- chalcopyrite copper aluminum sulfide (space group I-42d, no. 122): hybrid DFT (HSE06) computed band gap 3.15 eV [lab value: band gap = 3.45 eV]
- Hf5Sn3 (space group P6_3/mcm, no. 193): DFT (PBEsol) lattice constant a 8.344 Å, lattice constant c 5.652 Å [lab value: a = 8.376, c = 5.737 Å (diffraction)]
- NaCl-type ytterbium monotelluride: vdW-DF3-opt2 energy of formation -1.55 eV per atom
- γ-CsPbI3 (space group Pnma): r2SCAN0 energy of formation -1.25 eV per atom [lab value: formation enthalpy = -538.9 kJ/mol, or -1.117 eV/atom (solution calorimetry in DMSO)]